DFT results

Within HSE06, CdGa₂SiSb₄ in #121 is found to have a theoretical direct band gap of 0.71 eV.
NaNbO3 in Pmc21 was studied in r2SCAN, where its theoretical bandgap energy equals 2.89 eV. In the lab, it shows a band gap of 3.52 eV (orthorhombic perovskite, powder, UV-vis diffuse reflectance).
Na₃Li₆Ba₂Mg₂ in #191 was studied in r2SCAN, where its density equals 1.74 g/cm3, its energy relative to competing phases equals 116 meV/atom, its cohesive energy equals 1.46 eV/atom and its DOS at E_F equals 0.61 per eV per atom.
MgHg₂Se₃ in #44 was studied in HSE06, where its theoretical direct band gap equals 0.97 eV.
BeSbF5 in P4/n was studied in r²SCAN+rVV10, where its formation energy per atom equals -2.90 eV/atom.
CaCo₃C in #221 was studied in r2SCAN, where its largest atomic magnetic moment equals 1.30 Bohr magnetons, its volume magnetization μ_0M equals 0.00 T, its abs((N_↑ − N_↓)/(N_↑ + N_↓)) at E_F equals 0.0 % and its energy of the lowest non-ferromagnetic order relative to the ferromagnetic state equals -29 meV per magnetic atom.
Within r2SCAN, NaOCN in #160 is found to have a high-frequency dielectric constant ε_∞ (r2SCAN) of 2.14.
Ti₂AgAl in #139 was studied in optB86b-vdW, where its density equals 5.88 g/cm3, its energy relative to competing phases equals 64 meV/atom and its DOS at E_F equals 1.38 per eV per atom.
LiGdIn in #194 was studied in r2SCAN, where its formation energy per atom equals -0.41 eV/atom.
Within PBE, Li₂MgB₂F₂ in #160 is found to have a formation energy per atom of -1.61 eV/atom.
Within HSE06+D3, Tl4BaSe3 in I4/mcm is found to have a magnetic moment per atom of 0.00 μB per atom.
Within r2SCAN, LiNbB₃H in #74 (no spin) is found to have a density of 3.96 g/cm3, a cohesive energy of 5.38 eV/atom and a DOS at E_F of 0.09 per eV per atom.
Within r²SCAN+U+V, V₂F₅ in #2 (element: V) is found to have an average linear-response Hubbard U (r2SCAN) of 5.66 eV and a mean extended Hubbard parameter V for metal–ligand pairs (r2SCAN, linear response) of 1.23 eV.
RuOsP₈ in #4 was studied in HSE06, where its theoretical bandgap energy equals 1.99 eV.
Cs₂BaP₂O₇ in #166 was studied in HSE06, where its theoretical bandgap energy equals 6.21 eV.
Mg₃TeS₂ in #36 was studied in HSE06, where its theoretical direct band gap equals 3.77 eV.
Th₂Pt₂Sn in #127 was studied in r2SCAN, where its density equals 13.41 g/cm3, its energy relative to competing phases equals 10 meV/atom, its cohesive energy equals 6.52 eV/atom and its DOS at E_F equals 0.48 per eV per atom.
LiAgB2O4 in P21 was studied in r²SCAN+rVV10, where its density equals 4.13 g/cm3, its energy relative to competing phases equals 58 meV/atom and its cohesive energy equals 5.70 eV/atom.
Within r²SCAN+rVV10, Hf₃SbN in #63 is found to have a cell volume per atom of 17.3 Å³ per atom.
FeNiSi in #194 (compare: mixture) was studied in PBEsol against the same mixture, where its PBEsol decomposition energy ΔE_decomp (compound minus competing-phase mixture) equals 62 meV/atom.
Ag₂BaSnSe₄ in #23 was studied in r²SCAN+rVV10, where its shear modulus equals 15 GPa and its Young's modulus E equals 40 GPa.
Within r2SCAN, Zr₆NiSn₂ in #189 is found to have a magnetic moment per atom of 0.00 μB per atom.
CsGaO₂ in #227 was studied in HSE06, where its cell volume per atom equals 18.7 Å³ per atom.
half-Heusler ZrRhBi (gap: HSE06, wavelength: 589, thickness: 500) was studied in HSE06, changed by as much as spin-orbit coupling changes PBE's, where its theoretical band gap with SOC equals 1.28 eV.
Within r2SCAN, Cs2CuAs2O7 in Imm2 is found to have a largest atomic magnetic moment of 0.67 Bohr magnetons and a volume magnetization μ_0M of 0.00 T.
Within r2SCAN, YWB4 in Pbam is found to have a magnetic moment per atom of 0.00 μB per atom.
Within r2SCAN, NiBe₇B₂ in #139 is found to have a density of 2.95 g/cm3, a cohesive energy of 4.45 eV/atom and a DOS at E_F of 0.26 per eV per atom.
Within PBE, Mg₂VNi₃Sb₃ in #119 is found to have a largest atomic magnetic moment of 1.09 Bohr magnetons, a volume magnetization μ_0M of 0.00 T, an abs((N_↑ − N_↓)/(N_↑ + N_↓)) at E_F of 0.0 % and an energy of the lowest non-ferromagnetic order relative to the ferromagnetic state of -32 meV per magnetic atom.
Ca₂SiTeO₆ in #36 was studied in r2SCAN, where its formation energy per atom equals -2.61 eV/atom.
Within r2SCAN, Li₂Cu₂TeO₆ in #12 is found to have a largest atomic magnetic moment of 0.65 Bohr magnetons, a volume magnetization μ_0M of 0.00 T and an energy of the lowest non-ferromagnetic order relative to the ferromagnetic state of -14 meV per magnetic atom.
Within r²SCAN+U, Co₃Mn₇O₁₆ in #6 is found to have a density of 5.11 g/cm3.
CuBS2 in I-42d was studied in PBE, where its density equals 4.02 g/cm3, its energy relative to competing phases equals -25 meV/atom and its cohesive energy equals 4.32 eV/atom.